Simulation summary

With MACE-MPA-0 (machine-learned potential), we obtain for CsCl-type RhZr a volume per atom of 18.0 Å3/atom. In the lab, RhZr (Pm-3m) shows a volume of 17.89 Å³/atom (diffraction). With r²SCAN, we obtain for GaAl2BN4 [Cm] (remark: doubtful: it includes the strain energy of another functional's geometry) a formation energy per atom of -1.10 eV atom⁻¹. Calculations on Hf2WTi2C5 [R3m] (+2.25% uniaxial strain along [1-100]) with LAK yield an average DOS within approximately ±0.2 eV of the Fermi level of 0.200 states/eV per atom, a strain energy of 8.394 meV/atom and a σ (uniaxial, tension positive) of 10.60 GPa. Calculations on a 2D form of MgP2SnS6 (both in-plane lattice constants changed by +1.6%) with r²SCAN yield a conduction band minimum below the vacuum level of 3.81 eV. With GGA-PBEsol, we obtain for rutile (titania) (-2.4% (100) biaxial strain) a volume per atom of 10.2 Å3/atom. Measurements on unstrained TiO2 (P42/mnm) find a volume of 10.41 Å³/atom (diffraction). Calculations on Ga2AlN3 [P-3m1] (at 8 GPa) with GGA-PBEsol (remark: doubtful) yield a hole effective mass (harmonic mean over directions) of 0.744 m0. Calculations on Ca3H2I4 [I4/mmm] (1.5 GPa) with PET-MAD-S 1.6 (machine-learned potential) yield a volume per atom of 35.6 Å3/atom. Calculations on CdPtAgGa [F-43m] with GGA-PBEsol yield a formation energy per atom of -0.12 eV atom⁻¹. With PET-OMat-S (machine-learned potential), we obtain for WMo3N4 [C2/m] (+1.5% uniaxial deformation along [010]) a volume per atom of 10.2 Å3/atom. With r²SCAN, we obtain for TiSiC2 [P3m1] an average high-frequency dielectric constant of 11.26 and a direction-averaged n(0) of 3.355. Calculations on B2 HfOs with GGA-PBE yield a computed E_g of 0.00 eV. With GGA-PBE, we obtain for aluminium oxide (Al2O3) [Pna21] (+2% (001) biaxial strain) an electron band mass of 0.37 m0. With GGA-PBEsol, we obtain for RuMoN [P4/nmm] (lattice parameters set to TaMoN values) (remark: doubtful) an out-of-plane (c-axis) ρλ product of 23.03 10⁻¹⁶ Ω m². With PW91, we obtain for HfTi3O8 [Cm] (-1% (100) biaxial strain) a strain energy of 2.066 meV/atom and a direction-averaged in-plane stress σ_ip (positive for tension) of -2.596 GPa. Calculations on MoTaN2 [P4/mmm] with PBEsol+SOC yield a mean Fermi speed of 5.890 10⁵ m/s. Calculations on SnAl2 [P6222] with GGA-PBEsol yield an average DOS within approximately ±0.2 eV of the Fermi level of 0.493 states/eV per atom.